* MoWO₂S₂ (No. 187), at p = 4 GPa: PBE+D3(BJ) lattice constant a 2.951 Å, lattice constant c 10.79 Å, density 7.673 g/cm³, mean distance to the nearest neighbour 2.222 Å, shortest distance from S to its first shell of neighbours 2.368 Å, longest distance from S to its first shell of neighbours 2.368 Å
* CdMgSe₂ (No. 166): vdW-DF-cx formation energy -0.94 eV/atom
* 3C-SiC (No. 216): PET-MAD-S 1.6+D3(BJ) (machine-learned potential) volume 10.2 Å³/atom; vs measured: volume 10.35 Å³/atom (diffraction)
* ScGe2SbTe5 (P3m1): LDA (remark: doubtful: the gap is so narrow that the bands may be inverted) mean electron effective mass 0.44 m_e
* Al₃GaIn₄N₈ (No. 8): PET-MAD-S 1.6 (machine-learned potential) formation energy -0.68 eV/atom
* Sn₂LaLiO₆ (No. 123): MACE-MPA-0 (machine-learned potential) formation energy -2.19 eV/atom
* WRuIr2 (Pmm2): PBE density of states within about 0.2 eV of the Fermi level 0.612 states/eV per atom, mean Fermi velocity 4.846 10⁵ m/s
* Sn₃HfS₃Se₅ (No. 6): PET-OMat-S+D3(BJ) (machine-learned potential) shear modulus (Hill average) 17.83 GPa, Young's modulus (Hill average) 45.46 GPa, Poisson's ratio (Hill average) 0.275
* Zn₃PbSe₂Te₂ (No. 6): r²SCAN hole mass (harmonic mean over directions) 0.536 m_e
* GeBiSbTe₄ (No. 166): rVV10 (remark: without LO-TO splitting) highest zone-center phonon frequency 156 cm-1
* Al₂GaN₃ (No. 8), biaxial ε∥ = +1%, (001) plane: PBE hole mass (harmonic mean over directions) 0.617 m_e, energy relative to the unstrained cell 2.410 meV/atom, mean in-plane stress, positive in tension 3.575 GPa
* PbSiCl6 (P312): PBEsol+D3 formation energy -1.27 eV/atom
* Cr4AlGeC2 (P-6m2): PBEsol formation energy -0.19 eV/atom
* AlSc₃N₄ (No. 221): PBE shear modulus (Hill average) 157.9 GPa, Young's modulus (Hill average) 376.4 GPa, elastic constant C11 380.7 GPa, elastic constant C12 114.8 GPa, elastic constant C44 177.2 GPa
* TaN (No. 187), cell parameters taken from WN: PBEsol mean distance to the nearest neighbour 2.185 Å, mean distance from the Ta site to its 6 nearest neighbours 2.185 Å
* In₅AgS₈ (No. 216), +2% biaxial strain in (001), no Poisson relaxation: PBEsol mean distance to the nearest neighbour 2.545 Å, shortest distance from S to its first shell of neighbours 2.508 Å, longest distance from S to its first shell of neighbours 2.727 Å
* CaPdF4 (I4/mcm): AM05+U computed smallest direct gap 0.954 eV
* HfPbO₂S (No. 123): PBE (remark: doubtful) mean electron effective mass 0.19 m_e
* NbTaC₂ (No. 187): PBEsol density of states within about 0.2 eV of the Fermi level 0.452 states/eV per atom
* Cs2BiPO4 (C2): r²SCAN mean electron effective mass 0.98 m_e
* Ga5P2As2Sb (Cm), -1.5% biaxial strain in the (001) plane: PBEsol (remark: doubtful) mean electron effective mass 0.06 m_e
* NbSSe (P-6m2), +0.75% biaxial strain in the (0001) plane: PBE+D3(BJ) volume 19.6 Å³/atom
* zinc-blende ZnO, +1.6% [111] uniaxial strain: PBE+D3(BJ) volume 12.2 Å³/atom; vs measured: unstrained ZnO (P63mc): volume 11.90 Å³/atom (293 K, diffraction)
* Ni₄Pd₃Pt₂Fe₃ (No. 10): PW91 density of states within about 0.4 eV of the Fermi level 0.976 states/eV per atom, spin polarisation near the Fermi level -53.56 %, largest spin moment on one atom 3.039 μB